In the lab, RbF (Fm-3m) shows a band gap of 10.3 eV (NaCl structure). When rock-salt RbF [Fm-3m] (on the r2SCAN structure) is calculated with G0W0 from r2SCAN, the calculated VBM–CBM gap is 9.87 eV.
As measured, BaZn2As2 (tetragonal ThCr2Si2-type (beta), I4/mmm) has a band gap of 0.23 eV (ceramic, four-probe dc conductivity). When α-BaZn2As2 [Pnma] is calculated with B3LYP, the calculated VBM–CBM gap is 1.28 eV.